Calculated properties

Compound & Space group & System & Theory & Volume [Å³/atom] & lab value \\
\hline
ordered W0.125Mo0.875N & #156 & - & PBEsol & 10 & - \\
Na2NiF6 & #225 & - & PBE & 13 & - \\
Co4Hf4Ge7 & #139 & +1% (001) biaxial strain & PET-OMat-S (machine-learned potential) & 15 & - \\
IrNi3Si8 & #166 & - & GFN1-xTB (tight binding) & 15 & - \\
AlSbO4 & #152 & - & PET-OMat-S+D3(BJ) (machine-learned potential) & 15 & - \\
Ag2PbSnS4 & #12 & - & LDA & 20 & - \\
24R-SiC & - & - & non-SCC DFTB (tight binding) & 11 & volume = 10.37 Å³/atom (24-layer polytype, diffraction) \\
NbTaRuCo5 & #25 & - & PBEsol & 12 & - \\
BaCr2SnO6 & #123 & - & PET-OMat-S (machine-learned potential) & 12 & - \\
orthorhombic WP2 & - & -2% [010] uniaxial strain & PET-MAD-S 1.6 (machine-learned potential) & 15 & unstrained WP2 (Cmc21): volume = 14.64 Å³/atom (diffraction) \\
ordered AlP0.5As0.5 & #160 & - & PET-OMAD-S+D3(BJ) (machine-learned potential) & 21 & - \\
Sc2SeTe2 & P-6m2 & -2% biaxial strain in the (0001) plane & PET-OMAD-S (machine-learned potential) & 28 & - \\
Li3Mn2F7 & #15 & - & PBE+U & 12 & - \\
lonsdaleite (C) & P63/mmc & -0.8% biaxial strain in the (0001) plane & RPBE & 6 & unstrained C (P63/mmc): volume = 5.66 Å³/atom (diffraction) \\
Ba5Ni5Sb & #187 & - & PBE & 28 & - \\
SnC11 & P-6m2 & - & rev-vdW-DF2 & 11 & - \\
TiSi2O6 & #21 & +1% (001) biaxial strain & PET-OMat-S+D3(BJ) (machine-learned potential) & 16 & - \\
Pt6GeSi2 & P-6 & +2% uniaxial strain along [0001] & r2SCAN & 15 & - \\
Al2B2N3Sb & #156 & pressure: 20 GPa & PET-OMAD-S (machine-learned potential) & 10 & - \\
PbZrTe3 & #160 & - & LDA & 30 & - \\
SnPbSi6 & #160 & - & PET-MAD-S 1.6 (machine-learned potential) & 24 & - \\
SnMoS4 & P-6m2 & - & MACE-MPA-0+D3(BJ) (machine-learned potential) & 19 & - \\
Sn4SiC3 & #25 & pressure: 1.5 GPa & rVV10 & 19 & - \\
Bi4AsO4Br & #12 & - & PBE+D3(BJ) & 20 & - \\
CdSiCS & #156 & -0.5% [0001] uniaxial strain & PBEsol & 15 & - \\
ordered GaAs0.5Sb0.5 & #115 & pressure: 1 GPa & PBE+D4 & 25 & - \\
Ta2WCo9 & R3m & - & MACE-MPA-0 (machine-learned potential) & 12 & - \\
Ta2Si4C5 & R-3m & at 4.5 GPa & rVV10 & 11 & - \\
LiMg2Ag & #225 & +1.5% [111] uniaxial strain & PW91 & 19 & - \\
Mo3Si & #225 & - & PBE & 15 & Mo3Si (Pm-3n): volume = 14.64 Å³/atom (diffraction) \\
Li3Zr2Ir3B & R3m & -2.25% uniaxial strain along [0001] & PBEsol & 14 & - \\
Y2O3 & #167 & pressure: 2 GPa & SevenNet-l3i5 (machine-learned potential) & 15 & Y2O3 (Ia-3) at ambient pressure: volume = 15.07 Å³/atom (298 K, diffraction) \\